Computed values

Crystal; Symmetry; Case; Method; Remark; Result; expt.
H6AlO4Cl; C2/c; point defect S_Cl, 1 out of 4; MACE-MPA-0 (machine-learned potential); -; energy of substitution 2.68 eV; -
MoWTe4; C2/m; sheet, 1 layer; PBE0@PBE; -; ionisation energy 5.27 eV; -
HgCd2STe2; Imm2; -; WC; doubtful: it includes the strain energy of another functional's geometry; heat of formation -0.30 eV per atom; -
zinc tungsten oxide; P2/c; -; PET-MAD-S 1.6 (machine-learned potential); -; mean atomic volume 10.9 Å³ per atom; volume = 11.07 Å³/atom (293 K, diffraction)
Ti4O5; I4/m; (100) surface, 9.9 Å film; r2SCAN+D3(BJ)-ATM; -; work function Φ 2.35 eV; -
MoWS2Se2; P-6m2; point defect Ga_W, 1 out of 4; PBE0; doubtful; "total spin moment per cell 0.500 μ_B; highest spin magnetic moment among all atomic sites 0.133 μ_B"; -
InGaAl2P4 (indium gallium aluminum phosphide); Cm; (010) slab, 6.0 Å slab; PBE; -; electron affinity 4.90 eV; -
NbTaCN; P-6; -; r2SCAN; -; "cell length a 5.271 Å; unit-cell edge length c 5.900 Å"; -